Simulation summary

Formula & Space group & Case & experimental value & Method & Remark & Result \\
\hline
orthorhombic Ti3W3Zn4 intermetallic & No. 38 & - & - & DFT-PBE & - & E_form 0.15 eV per atom \\
hexagonal germanium & No. 194 & - & Ge (Fd-3m): volume = 22.63 Å³/atom (diffraction) & WC & - & volume 18.9 Å³ per atom \\
orthorhombic Li3TaSe2Te2 & No. 35 & - & - & HSE03 & - & theoretical energy gap 2.55 eV \\
orthorhombic rubidium manganese cobalt fluoride Rb4MnCo3F12 & No. 65 & - & - & PBE+U & - & magnetic moment 0.10 μB per atom \\
B4 magnesium monoxide & - & - & MgO (rocksalt, Fm-3m): highest zone-centre phonon = 401 cm⁻¹ (powder, IR absorption) & DFT-PBEsol & without LO-TO splitting & highest optical phonon frequency at Γ 526 cm^-1 \\
orthorhombic Ru7Ni3 intermetallic & No. 38 & (100)-plane biaxial strain: -1.6% & - & DFT-r2SCAN & - & theoretical energy gap 0.00 eV \\
ordered ZrTe0.5SSe0.5 & - & 2D form & - & DFT-PBEsol & doubtful & workfunction 5.19 eV \\
Cs2Pb2Cl3Br3 & P-4m2 & - & - & DFT-PBEsol & - & E_form -1.46 eV per atom \\
Nb4As3P & P1 & P1 order with 50% unlike pairs & - & r2SCAN+D3(BJ)-ATM & doubtful: it includes the strain energy of another functional's geometry & E_form -0.89 eV per atom \\
Zn2Ge2AsP3 & C2 & at 1.5 GPa & - & HSE06@PBE & - & theoretical direct band gap 1.992 eV \\
tetragonal hafnium tin oxide Hf3SnO8 & No. 115 & - & - & SCAN & doubtful: it includes the strain energy of another functional's geometry & E_form -3.34 eV per atom \\
monoclinic hafnium zirconium tin sulfide Hf2ZrSnS8 & No. 10 & - & - & PBE+D3(BJ) & - & minimum first-shell coordination distance d_min of Hf 2.545 Å; longest Hf bond length in the first coordination shell 2.554 Å \\
monoclinic Fe2PtNi intermetallic & No. 10 & under uniaxial strain of +3% in the [010] direction & - & DFT-PBE & - & longest Ni bond length in the first coordination shell 2.743 Å; average lateral strain -0.992 % \\
cubic titanium palladium silicide TiPdSi & No. 216 & - & - & DFT-r2SCAN & - & volume 16.6 Å³ per atom \\
rhombohedral NaAsS2 & No. 166 & under 4.5 GPa pressure & - & DFT-PBEsol & - & bulk modulus B 73 GPa \\
α-germanium(II) sulfide & - & (100)-plane biaxial strain: -1% & unstrained GeS (orthorhombic, Pnma): band gap = 1.65 eV (direct) & rev-vdW-DF2 & - & theoretical energy gap 0.87 eV \\
orthorhombic ordered SnCdSe0.5Te1.5 & No. 25 & +2.4% [001] uniaxial strain, lateral dimensions fixed & - & rev-vdW-DF2 & - & theoretical energy gap 0.00 eV \\
Hf2ZrNbO8 & Pmm2 & +0.8% biaxial strain in the (001) plane & - & PET-OMat-S (machine-learned potential) & - & ΔE vs. the undeformed cell 2.382 meV per atom; ⟨σ∥⟩ (tension positive) 4.197 GPa \\
CaCuSnO4 & I4mm & - & - & DFT-PBE & - & volume 12.5 Å³ per atom \\
tetragonal Lu4Sb2O & No. 139 & - & - & MACE-MPA-0 (machine-learned potential) & doubtful: it relaxed to a cell whose proportions differ from the given one's by over 8% & elastic stiffness coefficient c44 0.70 GPa \\
Sr2BN2Br & R-3m & -3% biaxial strain in the (0001) plane & - & PET-OMat-S (machine-learned potential) & - & volume 21.4 Å³ per atom \\
gold & - & - & longitudinal speed of sound = 3.2 km/s, transverse speed of sound = 1.2 km/s (polycrystal, 295 K), Debye temperature = 165 K (compiled low-temperature limit) & EAM (force field) & - & vL (polycrystal) 3.253 km/s; isotropic aggregate VS 1.195 km/s; θD from the mean sound velocity 157.2 K \\
trigonal niobium molybdenum nitride NbMoN2 & No. 156 & - & - & PET-OMat-S (machine-learned potential) & - & arithmetic mean of the Voigt and Reuss shear moduli 16.37 GPa; modulus of elasticity (Hill average) 48.01 GPa; elastic stiffness coefficient c11 238.6 GPa; elastic stiffness coefficient c12 214.9 GPa; elastic stiffness coefficient c13 218.4 GPa; elastic stiffness coefficient c33 480.2 GPa \\
rock-salt stannous telluride & No. 225 & (001)-plane biaxial strain: -2% & unstrained SnTe (Fm-3m): volume = 31.11 Å³/atom (diffraction) & WC & - & volume 30.5 Å³ per atom \\
orthorhombic Mg2AuIn intermetallic & No. 25 & - & - & DFT-PBE & without LO-TO splitting & highest optical phonon frequency at Γ 251 cm^-1 \\
rhombohedral vanadium chromium aluminum oxide VCr2AlO6 & No. 146 & - & - & SevenNet-0+D3(BJ) (machine-learned potential) & not the ground state & volume 9.9 Å³ per atom \\
cubic cesium hexabromostannate(IV) & No. 225 & keeping the Cs2SnI6 lattice & - & DFT-PBEsol & - & theoretical direct band gap 1.726 eV \\
tetragonal cadmium lanthanum yttrium oxide CdLaYO4 & No. 107 & - & - & revPBE & - & hole conductivity effective mass (directional harmonic mean) 1.221 m0 \\
tetragonal LaZnSbS & No. 129 & (100)-plane biaxial strain: -4.5%, cell clamped out of plane & - & DFT-r2SCAN & - & ⟨dNN⟩ 2.730 Å; minimum first-shell coordination distance d_min of S 2.766 Å; longest S bond length in the first coordination shell 2.770 Å \\
Ni3SSe2 & Cmcm & - & - & DFT-r2SCAN & - & E_form -0.20 eV per atom \\
TaSbO5 & P1 & P1 order with 33% unlike pairs & - & DFT-PBE & doubtful: it includes the strain energy of another functional's geometry & E_form -2.04 eV per atom \\
vacancy-ordered double perovskite rubidium hexachlorotitanate(IV) & - & - & formation enthalpy = -2.035 eV/atom & DFT-r2SCAN & - & E_form -2.11 eV per atom \\